Calculations on BC8 Si (at 3 GPa) with TPSS yield a mean atomic volume of 17.6 Å3/atom. Experiment gives Si (Ia-3) at ambient pressure a volume of 18.26 Å³/atom (diffraction).
With PET-OMat-S (machine-learned potential), we obtain for Pd2GaAl2 in C2/m a mean atomic volume of 16.5 Å3/atom.
With SevenNet-l3i5 (machine-learned potential), we obtain for WTaMoRu in P4mm a formation energy of -0.16 eV atom⁻¹.
With mBEEF, we obtain for Cu2CrAlO4 in C2/m a calculated energy band gap of 2.14 eV. In the lab, Cu2CrAlO4 (alloy, R-3m) shows a smallest direct gap of 3.17 eV (film, transmittance).